Mg$_3$IrGa$_3$Ge$_2$ (P-62m) was studied in PBEsol, where its volume equals 17.4 Å³ per atom.
Within HSE12s, Sr4ZnTl (P4/mmm) (remark: without LO-TO splitting) is found to have a highest zone-center phonon of 115 cm⁻¹.
hexagonal MoTe$_2$ (-0.5% [11-20] uniaxial strain) was studied in rev-vdW-DF2, where its energy relative to the unstrained cell equals 0.253 meV/atom and its uniaxial stress, positive in tension equals -0.577 GPa.
Measurements on unstrained Ba2CdTeO6 (Fm-3m) find a highest zone-centre phonon of 745 cm⁻¹ (powder, Raman). Ba$_2$CdTeO$_6$ (R-3) ((0001) in-plane biaxial strain of +3.6%) was studied in PBEsol (remark: without LO-TO splitting), where its highest zone-center phonon equals 642 cm⁻¹.
Within r2SCAN+SOC, Sr2Ir2InSi (P4mm) is found to have a volume of 24.4 Å³ per atom.
Within PET-OMat-S (machine-learned potential), Mg2CdHgZn2Te6 (P2) (-2.4% biaxial strain in the (001) plane) is found to have an energy relative to the unstrained cell of 8.708 meV/atom and a mean in-plane stress, positive in tension of -1.982 GPa.
Within HISS, LiAgGa$_2$S$_4$ (I-42m) ((001) in-plane biaxial strain of +1.2%) is found to have a theoretical smallest direct gap of 3.082 eV, an energy relative to the unstrained cell of 1.816 meV/atom and a mean in-plane stress, positive in tension of 1.164 GPa.
Ti$_2$C (Pbcn) was studied in HSEsol (remark: doubtful: it includes the strain energy of another functional's geometry), where its energy relative to the Fd-3m structure equals 71.78 meV/atom.
CdZn$_4$O$_5$ (R3m) ((0001) biaxial strain, ε$_∥$ = +3%, ε$_⊥$ = 0) was studied in MACE-MPA-0 (machine-learned potential) (remark: without LO-TO splitting), where its highest zone-center phonon equals 502 cm⁻¹.
NaKSeO$_4$ (I-4) was studied in SevenNet-l3i5 (machine-learned potential), where its formation energy equals -1.37 eV per atom.
Heusler HfPd$_2$Sn (Fm-3m) ((001) in-plane biaxial strain of +0.8%) was studied in HSE06, where its lowest optical phonon at the zone centre (negative if imaginary) equals 93.21 cm⁻¹.
In experiments on unstrained ZnS (10-layer polytype, P63mc), the volume is 19.76 Å³/atom (diffraction). 10H-ZnS ((0001) in-plane biaxial strain of -2.4%) was studied in r2SCAN, where its volume equals 18.9 Å³ per atom.